Calculated properties

When rhombohedral Co<sub>7</sub>Mo<sub>6</sub> in No. 166 (+2.4% uniaxial strain along [0001], other dimensions held) is calculated with DFT (r2SCAN), the magnetic moment is 0.9 μB/atom. We ran hybrid DFT (HSE06) on BiCrCl6 in C2 and found that its magnetic moment is 0.4 μB/atom. We ran MS-B86bl on MnCo3Pt2Ni2 in P-4m2 (at 16 GPa) and found that its magnetic moment is 1.4 μB/atom. We ran DFT (r2SCAN) on perovskite-type CMn₄ (uniaxial [001] strain of +1.2%) and found that its magnetic moment is 2.5 μB/atom. When Fe6NiPtN2 in P4/mmm (P4/mmm order with 33% unlike pairs) is calculated with DFT (r2SCAN), the magnetic moment is 1.8 μB/atom. When MoFe2Pt3 in P4/mmm (-1.6% biaxial strain in the (001) plane) is calculated with BLYP, the magnetic moment is 1.1 μB/atom. We ran WC on cubic Co<sub>2</sub>Mg in No. 227 (spins tetrahedral) and found that its magnetic moment is 0.0 μB/atom. When YFe2Al2 in I4/mmm (spins alternating (110) planes) is calculated with DFT (r2SCAN), the magnetic moment is 0.0 μB/atom. When trigonal Cl<sub>6</sub>Tc in No. 162 is calculated with DFT-LDA (remark: doubtful: the smearing may have much effect on the result), the magnetic moment is 0.0 μB/atom. When monoclinic Fe<sub>3</sub>Ni<sub>7</sub> in No. 12 (+4.5% biaxial strain in the (001) plane) is calculated with DFT (PBEsol), the magnetic moment is 1.3 μB/atom. As measured, unstrained Fe0.3Ni0.7 (alloy, Fm-3m) has a saturation moment per atom of 1.26 μB (magnetisation). We ran DFT (PBEsol) on cubic H<sub>6</sub>LiNa<sub>2</sub>V in No. 225 and found that its magnetic moment is 0.2 μB/atom. We ran DFT (PBEsol) on tetragonal B<sub>2</sub>Fe<sub>5</sub>Si in No. 140 and found that its magnetic moment is 1.0 μB/atom. As measured, B2Fe5Si (I4/mcm) has a net moment of 1.13 μB/atom (at 5 K, from the magnetisation in 5 T, on a polycrystal). When rhombohedral AuNi in No. 166 is calculated with PBEsol+SOC, the magnetic moment is 0.2 μB/atom. When KVHFI₂ in Pmmm, #47 is calculated with TASK, the magnetic moment is 0.3 μB/atom. When tetragonal Cd<sub>2</sub>Fe<sub>3</sub>Sn in No. 123 is calculated with DFT-LDA (remark: doubtful: it relaxed to a cell whose proportions differ from the given one's by over 8%), the magnetic moment is 0.9 μB/atom. We ran DFT (PBEsol) on hexagonal iron germanide (+2.4% uniaxial strain along [11-20]) and found that its magnetic moment is 0.6 μB/atom. Measurements on unstrained FeGe (B20, P213) find a saturation moment per atom of 0.5 μB (bulk, field-saturated helimagnet). When rhombohedral Er<sub>2</sub>NO in No. 166 is calculated with BEEF-vdW (remark: not the ground state), the magnetic moment is 1.3 μB/atom. When cubic Fe<sub>3</sub>Sn in No. 223 is calculated with DFT-LDA, the magnetic moment is 1.8 μB/atom. In the lab, Fe3Sn (P63/mmc) shows a saturation moment per atom of 1.7 μB (single crystal, 2 K, SQUID magnetometry). When CrIr2Ge in Fm-3m is calculated with hybrid DFT (HSE06), the magnetic moment is 1.0 μB/atom. We ran DFT (PBEsol) on MnWP2 in P63/mmc and found that its magnetic moment is 0.4 μB/atom. We ran HLE17 on orthorhombic Ga<sub>4</sub>Mn<sub>3</sub> in No. 71 and found that its magnetic moment is 1.4 μB/atom. When monoclinic Fe<sub>7</sub>Ni<sub>3</sub> in No. 12 (+2% uniaxial strain along [001]) is calculated with BEEF-vdW, the magnetic moment is 1.9 μB/atom. In experiments on unstrained Fe0.7Ni0.3 (alloy), the saturation moment per atom is 2.272 μB (2 K, mean moment, mainly bcc with minor fcc before annealing). When hexagonal BCo<sub>4</sub>U in No. 191 is calculated with DFT-LDA (remark: doubtful), the magnetic moment is 0.1 μB/atom. We ran DFT (r2SCAN) on hexagonal Au<sub>2</sub>Fe<sub>3</sub>Ho in No. 191 (on the lattice of HoFe3Cu2) and found that its magnetic moment is 1.9 μB/atom.